crystal; space group; theory; result; experimental value
intermetallic CaLa2Sn2; #127; r2SCAN meta-GGA; N(EF) with SOC 0.41 per eV per atom; -
GdMnO3 (gadolinium manganite); #62; r²SCAN+U; "elastic constant C44 84.7 GPa; elastic constant C55 78.5 GPa; elastic constant C66 95.9 GPa"; -
intermetallic RhPd4Pt3; #25; r2SCAN meta-GGA; density of states at the Fermi level 1.29 per eV per atom; -
BaDyFe4O7 (barium dysprosium iron oxide); #4; r²SCAN+U; "ratio of bulk to shear moduli (K/G) 3.11; longitudinal sound velocity vL 5.38 km s⁻¹; sound velocity vT (shear mode) 2.55 km s⁻¹; mean sound speed 2.87 km s⁻¹; Debye temperature θD 356 K; theoretical minimum κL 1.0 W/m·K"; -
intermetallic HfTiSn; #194; r2SCAN meta-GGA; "real part of the dielectric constant at a wavelength of 633 nm 1.8; imaginary relative permittivity (2nk) at 633 nm 16"; -
Sr2Ni3Si2 (strontium nickel silicide); #51; r2SCAN meta-GGA; "ε2 at 0.5 eV excluding the intraband (Drude) term 46; ε2 at 0.75 eV excluding the intraband (Drude) term 36; ε2 at 1 eV excluding the intraband (Drude) term 25; ε2 at 1.25 eV excluding the intraband (Drude) term 27; ε2 at 1.5 eV excluding the intraband (Drude) term 23; ε2 at 2 eV excluding the intraband (Drude) term 12"; -
PdZr2S4 (palladium zirconium sulfide); #227; r2SCAN meta-GGA; "R at λ = 450 nm 36 %; R at λ = 550 nm 39 %; R at λ = 633 nm 46 %; R at λ = 650 nm 46 %"; -
intermetallic Sc4RhIn12; #229; r2SCAN meta-GGA; "bare intraband plasma frequency ħω_p 3.40 eV; ħω of the lowest plasmon 12.21 eV; −ε1/ε2 at 633 nm 0.10; solar absorptance of an opaque sample 37 %; light transmittance τv of a 10 nm layer 19 %; ⟨ε2^inter⟩ (800–2500 nm) 52"; -
Am2(CO3)2(C2O4)·2H2O; #38; r2SCAN meta-GGA; "hole mass along the b-axis 11 m₀; effective hole mass parallel to a 14 m₀; c-axis hole mass mh,c 27 m₀"; -
HgZrTeO6; P-31c; r2SCAN meta-GGA; splitting of the top two valence bands 0.29 eV; -
intermetallic HfGa; #63; r2SCAN meta-GGA; mean atomic volume 18.5 Å^3/atom; HfGa (Pbcm): volume 18.35 Å³/atom (diffraction)
Sr3TiGe2O9; #164; r2SCAN meta-GGA; B0 193 GPa; -
YHf2Zr3N6 (yttrium hafnium zirconium nitride); #12; r2SCAN meta-GGA; "N(EF) with SOC 0.30 per eV per atom; atomization energy per atom with SOC 7.05 eV atom⁻¹"; -
intermetallic AuZn2; #63; r2SCAN meta-GGA; "bare intraband plasma frequency ħω_p 8.28 eV; minimum principal-axis bare plasma energy ħω_p,min 7.66 eV; ħω of the lowest plasmon 10.93 eV; −ε1/ε2 at 633 nm 1.0; solar absorptance of an opaque sample 22 %; light transmittance τv of a 10 nm layer 19 %"; -
Ag2Mn3Br8 (silver manganese bromide); #166; r²SCAN+U+rVV10; "average Ag Bader charge 0.55 e; average Mn Bader charge 1.35 e; average Br Bader charge -0.65 e"; -
Y6GaS5 (yttrium gallium sulfide); #12; r2SCAN meta-GGA; elastic constant C46 23.9 GPa; -
Ca3GeO4Cl2; #62; r2SCAN meta-GGA; splitting of the top two valence bands 0.00 eV; -
Mg8Pd2Cu; C2/m; r2SCAN meta-GGA; "L* 91; a* (CIELAB colour) -2; CIE b* 6; chroma in the CIE L*a*b* colour space 6"; -
SrPt4Si4 (strontium platinum silicide); #97; r2SCAN meta-GGA; "closest Pt–Si contact distance 2.43 angstrom; closest Sr–Pt contact distance 3.31 angstrom"; -
Ba2YbPuO6; C2/m; r2SCAN meta-GGA; mean atomic volume 16.0 Å^3/atom; -
intermetallic Y3PdAl2; #123; r2SCAN meta-GGA; "Y 4d orbital occupancy per atom 2.1; occupied Y 4d band center relative to the Fermi level -2.20 eV; Pd 4d orbital occupancy per atom 9.3; occupied Pd 4d band center relative to the Fermi level -3.41 eV; Al 3p orbital occupancy per atom 2.2; occupied Al 3p band center relative to the Fermi level -2.20 eV"; -
Li2DyIO6; #148; r2SCAN meta-GGA; splitting of the top two valence bands 0.00 eV; -
KZnAuSe2; Cmme; r²SCAN+rVV10; splitting of the top two valence bands 0.80 eV; -
(N2H6)(HPO3F)2; #15; r²SCAN+rVV10; "average atomic basin volume of nitrogen from Bader analysis 12.2 Å³; average atomic basin volume of hydrogen from Bader analysis 1.8 Å³; average atomic basin volume of phosphorus from Bader analysis 2.9 Å³; average atomic basin volume of oxygen from Bader analysis 17.9 Å³; average atomic basin volume of fluorine from Bader analysis 16.5 Å³"; -
Ba6O5F; #12; r2SCAN meta-GGA; "R at λ = 450 nm 7 %; R at λ = 550 nm 3 %; R at λ = 633 nm 1 %; R at λ = 650 nm 1 %"; -
Pd5PtCu6; C2/m; r2SCAN meta-GGA; "ε2 at 0.5 eV excluding the intraband (Drude) term 42; ε2 at 0.75 eV excluding the intraband (Drude) term 37; ε2 at 1 eV excluding the intraband (Drude) term 31; ε2 at 1.25 eV excluding the intraband (Drude) term 26; ε2 at 1.5 eV excluding the intraband (Drude) term 23; ε2 at 2 eV excluding the intraband (Drude) term 17"; -
LaZn3As3 (lanthanum zinc arsenide); #40; r2SCAN meta-GGA; electron band mass 0.52 m₀; -
C8H5BrN2S; P-1; HSE06 hybrid DFT; "theoretical minimum direct band gap 3.32 eV; theoretical band-gap energy (incl. SOC) 3.28 eV"; -
Ca2Zn4GaGe3; P-4m2; r2SCAN meta-GGA; "Ca 3d projected DOS at the Fermi level (states/eV per Ca atom) 0.16; Zn 3d projected DOS at the Fermi level (states/eV per Zn atom) 0.011; Ga 4s projected DOS at the Fermi level (states/eV per Ga atom) 0.087; Ga 4p projected DOS at the Fermi level (states/eV per Ga atom) 0.26; Ge 4s projected DOS at the Fermi level (states/eV per Ge atom) 0.023; Ge 4p projected DOS at the Fermi level (states/eV per Ge atom) 0.26"; -
RbCuRuCl6 (rubidium copper ruthenium chloride); #5; r²SCAN+rVV10; E_form -1.14 eV atom⁻¹; -
CaGaNbO5 (calcium gallium niobium oxide); #15; r²SCAN shifted to the HSE06 gap; "direct-transition absorption onset at α = 1 × 10⁴ cm⁻¹ 4.89 eV; theoretical E_onset − Eg 0.34 eV; direct-transition absorption onset at α = 10 × 10⁴ cm⁻¹ 5.31 eV; linear absorption coefficient (direct transitions, 589 nm) 0.00 per μm; ideal solar cell efficiency for a 0.5 μm thick absorber with direct absorption only 0.0 %"; -
InRhI6 (indium rhodium iodide); #5; r²SCAN+rVV10 shifted to the HSE06 gap; "refractive index n (λ → ∞) 2.52; electronic dielectric constant 6.37; refractive index at 589 nm 2.91; Δn (long-wavelength limit) 0.088; 589 nm birefringence 0.133; direct-transition absorption onset at α = 1 × 10⁴ cm⁻¹ 2.40 eV"; -